1. CaZn2As2 (P-3m1): PBE volume 21 Å³ per atom; vs experiment: volume 21.03 Å³/atom (diffraction)
2. Hg₃STe₂ (I-4m2, No. 119): LDA (remark: doubtful: it includes the strain energy of another functional's geometry) E_f -0.1 eV per atom